First-principles data

## CrZr₃₁N₃₂ (space group Pm3̄m, no. 221)
r²SCAN results
enthalpy of formation: -1.89 eV atom⁻¹

## Mg3UN4 (space group P2/c)
r²SCAN results
atomic volume: 11.6 Å³/atom

## CeTiGe (space group I4/mmm, no. 139)
r²SCAN results
atomic volume: 22.9 Å³/atom

## bromotrifluoromethane (CBrF₃) (space group P2₁/c, no. 14)
DD-RSH-CAM with spin-orbit coupling results
calculated bandgap energy: 9.53 eV

## Cu₂InBSe₄ (space group I4̄, no. 82)
HSE06 results
calculated bandgap energy: 1.77 eV

## (110) Sm₃GaO₆ surface (space group Cmc2₁, no. 36)
r²SCAN results
remark: 4f levels left out
ionisation energy: 5.33 eV

## 1T-CrTe2 (space group P-3m1)
r²SCAN+D3 results
remark: the magnetic order is undecided
maximum on-site magnetic moment: 2.95 μ_B
magnetic polarization J: 0.39 T
absolute DOS spin polarization at EF: 29 %
ferromagnetic stabilization energy relative to the lowest competing magnetic order: 3 meV per magnetic atom
observed: saturation moment per atom 0.5667 μB

## (110) TaW₄ surface (space group I4/m, no. 87)
r²SCAN results
surface energy per unit area: 3.91 J/m^2

## Pd₅HgSb (space group P4/mmm, no. 123)
r²SCAN+rVV10 results
atomic volume: 17.2 Å³/atom

## PdIn (space group Pm-3m), neutral Pd vacancy, Pd-rich
PBEsol results
formation energy: 0.86 eV

## Bi6Cr2O15 (space group Ccc2)
r²SCAN+rVV10 results
mass per unit volume: 7.49 g/cm^3
ΔE vs. competing phases: -34 meV per atom
cohesive energy per atom: 4.45 eV atom⁻¹

## Zr₃Cu₄Ga₄ (space group Immm, no. 71)
r²SCAN results
mass per unit volume: 7.72 g/cm^3
ΔE vs. competing phases: -10 meV per atom
cohesive energy per atom: 4.48 eV atom⁻¹
total DOS at the Fermi energy: 0.31 per eV per atom

## MoNCl3 (space group P-1)
r²SCAN results
shear modulus of elasticity: 4 GPa
Young's modulus of elasticity: 11 GPa

## Cu7Ag (space group Fm-3m), interstitial B
r²SCAN results
relaxation volume of one B interstitial: 9.4 Å3
M_tot(host cell + one B atom) − M_tot(host cell): 0.00 μ_B

## Tb₂FeCo₂ (space group Cmce, no. 64)
r²SCAN results
mass per unit volume: 9.09 g/cm^3
ΔE vs. competing phases: 64 meV per atom
total DOS at the Fermi energy: 0.70 per eV per atom

## Be2GeSiN4 (space group I-4), (110) surface
r²SCAN+rVV10 results
χ (semilocal DFT): 2.85 eV
E_vac − E_VBM (semilocal DFT): 6.85 eV